compound  symmetry  case  experiment  theory  remark  highest Γ-point phonon frequency [1/cm]
SrCuGa  P4/nmm  -  -  MACE-MPA-0 (machine-learned potential)  without LO-TO splitting  166
Rb₃K₃Hg₃Te₂Se  Imm2  -  -  PBEsol  without LO-TO splitting  115
AuCrO₂  P6₃/mmc  -  -  MACE-MPA-0 (machine-learned potential)  not the ground state; without LO-TO splitting  563
W₃RuN₄  P3m1  -  -  PET-OMat-S (machine-learned potential)  without LO-TO splitting  706
GePTe3  R-3  -  -  r2SCAN+D3(BJ)  doubtful: it relaxed to a cell whose proportions differ from the given one's by over 8%; without LO-TO splitting  298
infinite-layer CaCuO₂  -  +1.5% uniaxial strain along [110]  CaCuO2 (infinite-layer, P4/mmm): highest zone-centre phonon = 573 cm⁻¹ (film, 300 K, infrared reflectivity)  HSE06  without LO-TO splitting  579
KSbTe₂  P4mm  -  -  r2SCAN  without LO-TO splitting  208
copper indium selenide  P3m1  -  CuInSe2 (I-42d): highest zone-centre phonon = 212 cm⁻¹ (unpolarised far-infrared reflectivity)  PET-OMAD-S (machine-learned potential)  without LO-TO splitting  226
beryllium monoxide  I4/m  -  BeO (bromellite, P63mc): highest zone-centre phonon = 1097 cm⁻¹ (Raman)  PBEsol  without LO-TO splitting  1041
ordered Mg₀.₂₅Cd₀.₇₅Te  Pmm2  -  -  PET-OMat-S (machine-learned potential)  without LO-TO splitting  242
tin dichloride  C2/m  +2.4% biaxial strain in the (100) plane  -  LDA  without LO-TO splitting  237
SrRu2O6  P-31m  -  highest zone-centre phonon = 632.5 cm⁻¹ (layered hexagonal, Ru honeycomb, powder, 300 K, polarized Raman)  PBEsol  without LO-TO splitting  652
CaAu₂Al  P6₃/mmc  -  -  HSE06  without LO-TO splitting  261
PbZn3SSe3  P3m1  -  -  HSE06  without LO-TO splitting  279
Ba₂SrH₃O₃Br₃  R3  +2% uniaxial strain along [11-20]  -  r2SCAN  without LO-TO splitting  3735
CrB-type tantalum monoboride  -  -  -  PBEsol  without LO-TO splitting  613
Cu₃TaS₃Te  R3m  +2.25% shear strain between [0001] and [1-100]  -  PBEsol  without LO-TO splitting  411
ordered Mg₀.₅Zn₀.₅Lu  Fm3̄m  -  -  MACE-MPA-0 (machine-learned potential)  without LO-TO splitting  194
YSc₅AlN₇  R3m  -3% uniaxial strain along [1-100], other dimensions held  -  PBEsol  without LO-TO splitting  685
Ag₂SbGaO₄  P3̄m1  -  -  HSE06  without LO-TO splitting  646
TiTa₇  P4/mmm  -  -  EAM (force field)  without LO-TO splitting  227
MgCdSi2P4  I-4  -1.2% biaxial strain in the (001) plane  -  r2SCAN  without LO-TO splitting  482
AgMgBi  C2/m  -  -  MACE-MPA-0 (machine-learned potential)  without LO-TO splitting  199
Ag₂CaSnCl₆  R3  -  -  HSE06  without LO-TO splitting  228
NbTiMo₄  Cmmm  -  -  SevenNet-l3i5 (machine-learned potential)  without LO-TO splitting  236
Ba₄MgSe₅  R3̄m  -  -  r2SCAN  without LO-TO splitting  237
ordered Mg₀.₄Cd₀.₆S₀.₈Se₀.₂  R3m  -  -  PET-OMAD-S (machine-learned potential)  without LO-TO splitting  367
TiGeO₄  I4̄m2  -2.4% biaxial strain in the (110) plane  -  PBEsol  without LO-TO splitting  759
Tl₂FBr  R3̄m  -  -  SG4  without LO-TO splitting  144
D022 TaPd₃  -  -  -  PBEsol  without LO-TO splitting  218
Cd2MnS3  P63mc  on the lattice of Cd2ZnS3  -  PBEsol  without LO-TO splitting  335
ordered Zr₀.₂₅Ti₀.₇₅S₂  R3̄m  at 6 GPa  -  PBEsol  without LO-TO splitting  398